Simulation summary

Q: What does DFT (PBE) give for Cd2Zn in I4/mmm?
A: The average volume per atom is 20.2 Å³/atom.

Task: estimate the PET-OMat-S (machine-learned potential) result for AgCu3Ni2Sn2 in Pmm2 (+0.75% uniaxial strain along [100]).
Answer: average volume per atom 14.7 Å³/atom

Task: estimate the PET-OMAD-S (machine-learned potential) result for BaSrZr2O6 in P4/mmm (+2% biaxial strain in the (001) plane).
Answer: average volume per atom 14.8 Å³/atom

Q: What does rev-vdW-DF2 give for CdSn2ZnO4 in P4mm?
A: The average volume per atom is 17.1 Å³/atom.

Q: What does PET-OMAD-S (machine-learned potential) give for Ge3P4 in Fd-3m?
A: The average volume per atom is 19.0 Å³/atom.

Q: What does SevenNet-0 (machine-learned potential) give for Mg3CdO4 in P2/m?
A: The average volume per atom is 10.8 Å³/atom.

Task: estimate the DFT (PBE) result for AlInGa6Sb6As2 in Imm2 (-1.6% uniaxial strain along [010]).
Answer: average volume per atom 29.0 Å³/atom

Task: estimate the MACE-MPA-0 (machine-learned potential) result for TaW2N3 in Amm2 (-1.5% biaxial strain parallel to (100)).
Answer: average volume per atom 10.0 Å³/atom

Q: What does DFT (PBEsol) give for fcc Er (remark: not the ground state)?
A: The average volume per atom is 30.4 Å³/atom.
Experiment gives Er (P63/mmc) a volume of 30.50 Å³/atom (43 K, diffraction).

Q: What does DFT (PBE) give for CsBa2Br5 in I4/mcm?
A: The average volume per atom is 40.6 Å³/atom.
Experiment gives CsBa2Br5 (P21/c) a volume of 37.36 Å³/atom (diffraction).

Task: estimate the PBE+D3(BJ) result for VW2MoS8 in P-6m2.
Answer: average volume per atom 17.1 Å³/atom

Q: What does rev-vdW-DF2 give for CdPb2ZnO4 in P4mm (at 3 GPa)?
A: The average volume per atom is 15.7 Å³/atom.

Task: estimate the DFT (PBEsol) result for MgGeN2 in P21/c (-2% biaxial strain parallel to (010)).
Answer: average volume per atom 12.3 Å³/atom

Q: What does AM05 give for KCoF3 in P4/mmm?
A: The average volume per atom is 13.4 Å³/atom.
When KCoF3 (Pm-3m) is measured, the volume is 13.49 Å³/atom (diffraction).

Q: What does PBE+U give for Li3Ag2MnF8 in Cm?
A: The average volume per atom is 13.3 Å³/atom.

Q: What does DFT (PBEsol) give for CuBiO2 in P4mm?
A: The average volume per atom is 14.0 Å³/atom.